| crystal | space group | system | functional | result | observed |
|---|---|---|---|---|---|
| AlB3N4 | Imm2 | at 4 GPa | PBE+D3(BJ) | calculated band gap 1.84 eV | - |
| demicheleite-(Cl) (BiSCl) | Pnma | +1.5% biaxial strain in the (001) plane | PBE+D3(BJ) | volume 25.5 Å³/atom | unstrained BiSCl (Pnma): volume 25.33 Å³/atom (diffraction) |